First-principles data

| crystal | space group | system | theory | remark | result | experiment |
|---|---|---|---|---|---|---|
| BaMg₂P₂O₈ | R-3, rhombohedral | As substituting for P (As(P)), dopant: As, 12.5% | GW (G0W0@HSE06) | - | calculated largest energy gap near the Fermi level 8.621 eV; calculated occupied-unoccupied gap 8.621 eV | - |
| Fr₃TeSe | P3, trigonal | neutral Te-site vacancy (V(Te)) (site 2 of 2), supercell of 30 atoms | GGA-PBEsol | doubtful: the moment doesn't fit the electron count, so bands are partly filled on this k-mesh | calculated largest energy gap near the Fermi level 0.268 eV; calculated occupied-unoccupied gap 0.000 eV | - |
| chalcopyrite CuAlSe₂ | - | Ag substituting for Cu (Ag(Cu)), dopant: Ag, 10% | N12-SX | doubtful: the k-mesh, or the interpolation on it, may be too coarse | calculated largest energy gap near the Fermi level 2.366 eV; calculated occupied-unoccupied gap 2.366 eV | undoped CuAlSe2 (chalcopyrite, I-42d): band gap = 2.67 eV |
| RbCuC₂ | P4₂/mmc, tetragonal | Sr substituting for Rb (Sr(Rb)), 1 in every 8 substituted | r2SCAN+D4 | - | calculated largest energy gap near the Fermi level 1.832 eV; calculated occupied-unoccupied gap 0.000 eV | - |
| Ag2Mo2O7 | P-1 | Mg substituting for Ag (5-fold site), 1 in 8 | HSE06 | - | calculated largest energy gap near the Fermi level 2.523 eV; calculated occupied-unoccupied gap 0.000 eV | undoped Ag2Mo2O7 (P-1): band gap = 2.63 eV (diffuse reflectance) |
| SnSiO₄ | Cmmm, orthorhombic | Br substituting for O (Br(O)) (3-fold site), 1 in every 16 substituted | HSE06 | - | calculated largest energy gap near the Fermi level 1.939 eV; calculated occupied-unoccupied gap 0.000 eV | - |
| CdSnCl₆ | R-3, rhombohedral | neutral native Sn interstitial (Snᵢ), supercell of 32 atoms | vdW-DF | doubtful | calculated largest energy gap near the Fermi level 1.155 eV | - |
| CuBC₄N₄ | P-43m, cubic | Re substituting for Cu (Re(Cu)), 1 in every 4 substituted | SCAN+rVV10 | - | calculated largest energy gap near the Fermi level 1.125 eV; calculated occupied-unoccupied gap 0.000 eV | - |
| BaSrSe2O6 | R-3 | neutral O interstitial, 30-atom cell | DSH | - | calculated largest energy gap near the Fermi level 7.419 eV; calculated occupied-unoccupied gap 7.419 eV | - |
| B4 MgSe | - | I substituting for Se (I(Se)), 1 in every 36 substituted | SOGGA | - | calculated largest energy gap near the Fermi level 2.410 eV; calculated occupied-unoccupied gap 0.000 eV | undoped MgSe (zinc blende, F-43m): band gap = 4.05 eV (300 K) |
| KNaRu₂O₆ | C2/c, monoclinic | Sr substituting for K (Sr(K)), 1 in every 4 substituted | revPBE0 | not the ground state | calculated largest energy gap near the Fermi level 1.872 eV; calculated occupied-unoccupied gap 1.872 eV; total spin magnetic moment of the cell 7 μB; largest single-site spin moment (m_max) 0.513 μB | - |
| Ga₂Al₃N₅ | R3m, rhombohedral | neutral N-site vacancy (V(N)) (site 5 of 5), supercell of 40 atoms | HSE06 | doubtful: the moment doesn't fit the electron count, so bands are partly filled on this k-mesh | calculated largest energy gap near the Fermi level 2.653 eV; calculated occupied-unoccupied gap 0.000 eV; total spin magnetic moment of the cell 0.750 μB; largest single-site spin moment (m_max) 0.049 μB | Al0.6Ga0.4N (alloy, wurtzite, P63mc): band gap = 4.72 eV (film, 295 K, optical transmission) |
| Bi₂S₃O₁₂ | C2/c, monoclinic | Se substituting for S (Se(S)) (site 1 of 2), 1 in every 6 substituted | r²SCAN | - | calculated largest energy gap near the Fermi level 4.610 eV; calculated occupied-unoccupied gap 4.610 eV | - |
| MgMnCr₄Se₈ | I-4m2, tetragonal | Ti substituting for Cr (Ti(Cr)), 1 in every 8 substituted | HISS | doubtful | calculated largest energy gap near the Fermi level 1.576 eV | - |
| Mg3Zn5S5Se3 | P3m1 | neutral Zn-on-Mg antisite (site 3 of 3), 48-atom cell | HSE06 | - | calculated largest energy gap near the Fermi level 2.623 eV; calculated occupied-unoccupied gap 2.623 eV | - |
| Si₂Se | - | neutral Si-site vacancy (V(Si)) (next to 4 Si) in a sheet, supercell of 24 atoms | HSE12s | - | calculated largest energy gap near the Fermi level 0.824 eV; calculated occupied-unoccupied gap 0.824 eV | - |
| Zn₇SSe₆ | Imm2, orthorhombic | neutral Zn-site vacancy (V(Zn)) (site 2 of 4), supercell of 28 atoms | GGA-PBEsol | - | calculated largest energy gap near the Fermi level 1.212 eV; calculated occupied-unoccupied gap 0.000 eV | - |
| MgZn₆Se₅Te₂ | R3m, rhombohedral | neutral Zn-site vacancy (V(Zn)) (site 2 of 6), supercell of 42 atoms | HSE06 | doubtful: the moment doesn't fit the electron count, so bands are partly filled on this k-mesh | calculated largest energy gap near the Fermi level 0.655 eV; calculated occupied-unoccupied gap 0.000 eV; total spin magnetic moment of the cell 0.500 μB; largest single-site spin moment (m_max) 0.123 μB | - |
| Ba₂HgO₂Br₂ | C2/m, monoclinic | Te substituting for Br (Te(Br)), 1 in every 8 substituted | PBEsol0 | - | calculated largest energy gap near the Fermi level 2.360 eV; calculated occupied-unoccupied gap 1.768 eV; total spin magnetic moment of the cell 1 μB; largest single-site spin moment (m_max) 0.575 μB | - |
| CsVI3 | P63/mmc | neutral V interstitial, 30-atom cell | SOGGA11-X | not the ground state | calculated largest energy gap near the Fermi level 3.941 eV; calculated occupied-unoccupied gap 3.941 eV; total spin magnetic moment of the cell 15 μB; largest single-site spin moment (m_max) 2.693 μB | - |
| BaSrPtO₃ | C2/m, monoclinic | Se substituting for O (Se(O)) (site 2 of 3), 1 in every 18 substituted | HSE06 | - | calculated largest energy gap near the Fermi level 2.192 eV; calculated occupied-unoccupied gap 2.192 eV | - |
| BaCrS₂ | P4/nmm, tetragonal | - | r2SCAN+rVV10 | - | calculated largest energy gap near the Fermi level 0.390 eV; calculated occupied-unoccupied gap 0.390 eV | - |
| ZnO | R3m, rhombohedral | - | LDA | - | calculated largest energy gap near the Fermi level 0.657 eV; calculated occupied-unoccupied gap 0.657 eV | ZnO (phase not stated): band gap = 3.4 eV (bulk, experimental value) |
| CuAlS₂ | P-4m2, tetragonal | Te substituting for S (Te(S)), 1 in every 32 substituted | r²SCAN | - | calculated largest energy gap near the Fermi level 1.823 eV; calculated occupied-unoccupied gap 1.823 eV | undoped CuAlS2 (chalcopyrite, I-42d): band gap = 3.5 eV (298 K) |